First-principles data

ScMnAsO (space group P4/nmm), +1% biaxial strain in the (001) plane, other dimensions held / HSE / calculated band gap E$_g$ 0.00 eV
MgSbSe$_2$I (space group C2/m), +0.8% uniaxial strain along [100] / HSE / calculated band gap E$_g$ 1.93 eV
GaAl$_2$P$_2$Sb (space group I$\bar{4}$m2), -1.2% uniaxial strain along [001] / DFT-LDA / calculated band gap E$_g$ 0.90 eV
Li2TiI6 (space group R-3) / RS-DDH / calculated band gap E$_g$ 2.03 eV
Ta$_2$WSnS$_8$ (space group P3m1) / HSE / calculated band gap E$_g$ 0.00 eV
ordered In$_{0.8}$Al$_{0.2}$P$_{0.8}$As$_{0.2}$ (space group I$\bar{4}$m2) / DD-r2SCANH / calculated band gap E$_g$ 1.66 eV
In$_3$P$_2$As (space group P$\bar{3}$m1), +0.5% uniaxial strain along [0001] / optB88-vdW / calculated band gap E$_g$ 0.00 eV
HfZrTiTe$_6$ (space group R3) / optB86b-vdW / calculated band gap E$_g$ 0.00 eV
Lu$_4$S$_3$O$_4$ (space group Amm2) / B1WC / calculated band gap E$_g$ 3.02 eV
stannite Ag$_2$CdSnS$_4$ / HSE / calculated band gap E$_g$ 1.40 eV
Na$_2$InSbI$_6$ (space group R3) / evGW0@PBEsol / calculated band gap E$_g$ 2.20 eV
ordered In$_{0.5}$Al$_{0.5}$P$_{0.5}$Sb$_{0.5}$ (space group R3m), -1.2% biaxial strain in the (0001) plane / r²SCAN / calculated band gap E$_g$ 0.00 eV
ordered In$_{0.8}$Ga$_{0.2}$P (space group I$\bar{4}$), -4.5% uniaxial strain along [100] / r²SCAN / calculated band gap E$_g$ 1.10 eV; vs observed: unstrained In0.8Ga0.2P (alloy, F-43m): band gap 1.54 eV (single crystal, 300 K, direct, absorption)
CuAgN$_2$C$_2$O$_2$ (space group C2/m) / DD-r2SCANH / calculated band gap E$_g$ 4.13 eV
ordered GaP$_{0.25}$As$_{0.25}$Sb$_{0.5}$ (space group Pmm2) / HSEsol / calculated band gap E$_g$ 0.92 eV
SnSi$_5$C$_6$ (space group P3m1) / evGW0@PBEsol / calculated band gap E$_g$ 1.53 eV
InGaCdO$_4$ (space group R3m) / GW (G₀W₀@r2SCAN) / calculated band gap E$_g$ 2.02 eV
Au2NiAg3In2 (space group C222) / GGA-PBEsol / calculated band gap E$_g$ 0.00 eV
CaAl2S4 (space group I422) / GGA-PBEsol / calculated band gap E$_g$ 3.30 eV; vs observed: CaAl2S4 (Fddd): band gap 4.83 eV (single crystal, 13 K, optical absorption)
MnFeGa2 (space group Fm-3m) / HSE / calculated band gap E$_g$ 0.00 eV
GaAl2BP4 (space group R3m), on the lattice of GaAl2BAs4 / HSE12 / calculated band gap E$_g$ 1.66 eV
3R-indium zinc sulfide, +1.5% biaxial strain in the (0001) plane / TASK / calculated band gap E$_g$ 1.08 eV; vs observed: unstrained ZnIn2S4 (R3m): band gap 2.99 eV (single crystal, 91 K, optical absorption)
ordered Sc$_{0.5}$In$_{0.25}$Ga$_{0.25}$N (space group Amm2), -1.2% uniaxial strain along [100] / AK13 / calculated band gap E$_g$ 2.28 eV
Sc4PS3 (space group Pm-3m) / DFT-LDA / calculated band gap E$_g$ 0.00 eV